First-principles data

Calculations on Mo$_{4}$FeCoB$_{4}$ [P4/m] with revPBE yield a magnetic moment of 0.20 μB/atom.
With WC, we obtain for L10 NiFe [P4/mmm] (at 9 GPa) a magnetic moment of 1.51 μB/atom. Experimentally, Fe0.5Ni0.5 (alloy, Fm-3m) at ambient pressure has a saturation moment per atom of 1.65 μB (magnetisation).